1. rhombohedral Bi1 Li2 O6 Sb1 (space group R3, No. 146): DFT-r2SCAN hole effective mass mh* harmonically averaged over directions 2.107 m_e
2. A15 Nb3Si (space group Pm-3n), at 6 GPa: DFT-r2SCAN D(E) averaged from about 0.2 eV below to about 0.2 eV above EF 1.206 states/eV per atom
3. cubic Mn1 Ni2 Tl1 (space group Fm-3m, No. 225): DFT-r2SCAN D(E) averaged from about 0.2 eV below to about 0.2 eV above EF 0.740 states/eV per atom, Fermi velocity averaged over the Fermi surface 4.249 10⁵ m/s, spin polarisation in the vicinity of the Fermi level -50.05 %, largest single-site spin moment (m_max) 3.876 μ_B
4. trigonal Co2 Rh1 (space group P-3m1, No. 164): DFT-PBEsol mean atomic volume 11.6 A^3/atom
5. tetragonal Ag6 In1 Sn1 (space group P4/mmm, No. 123), -4.5% biaxial strain in the (001) plane: DFT-PBEsol (remark: doubtful) total energy per atom referenced to zero strain 25.79 meV/atom
6. Ti2GaAl (space group Pmm2), +1.5% uniaxial strain along [100]: DFT (LDA) calculated bandgap 0.00 eV
7. tetragonal Ge1 O4 Zr1 (space group P-4m2, No. 115): DFT-PBEsol (remark: doubtful) hole effective mass mh* harmonically averaged over directions 1.527 m_e
8. cubic Co3 Ni1 Si8 (space group Pm-3m, No. 221), at 4 GPa: SevenNet-0 (machine-learned potential) mean atomic volume 12.6 A^3/atom
9. tetragonal C1 N1 Nb2 (space group P4/mmm, No. 123): DFT-PBEsol mean atomic volume 10.7 A^3/atom
10. CuC2N2S2 (space group P-1): PBE+D3(BJ) cell length a 3.816 Å, lattice parameter b 5.531 Å, c-axis length 5.985 Å, theoretical density 2.546 g/cm3, mean nearest-neighbour distance 1.408 Å, distance from carbon to the closest atom in its first coordination shell 1.182 Å [experiment: a = 3.916, b = 5.656, c = 6.068 Å (triclinic chain structure, 295 K, synchrotron powder XRD, on the paper's own axes), density = 2.356 g/cm³]
11. WMo2 (space group P-3m1), +2.4% uniaxial strain along [0001]: DFT-PBEsol mean atomic volume 15.6 A^3/atom
12. orthorhombic Al1 Ni1 Ta1 (space group Cmmm, No. 65): MACE-MPA-0 (machine-learned potential) (remark: doubtful: it relaxed to a cell whose proportions differ from the given one's by over 8%) mean atomic volume 14.5 A^3/atom
13. trigonal S3 Se1 W2 (space group P3m1, No. 156), -0.5% biaxial strain in the (0001) plane: PBE+D3(BJ) (0001) out-of-plane strain 0.171 %
14. S2 V1, atomically thin sheet: PET-OMat-S (machine-learned potential) mean in-plane stiffness (2D Young's modulus) 85.62 N/m
15. cubic Te1 Zn1 (space group F-43m, No. 216), -4.5% uniaxial strain along [110]: GW (G0W0@PBE) calculated bandgap 1.79 eV [experiment: unstrained Te1 Zn1 (F-43m): band gap = 2.26 eV]
16. monoclinic Cl1 Cu4 I3 (space group Cm, No. 8), at 2 GPa: vdW-DF hole effective mass mh* harmonically averaged over directions 0.715 m_e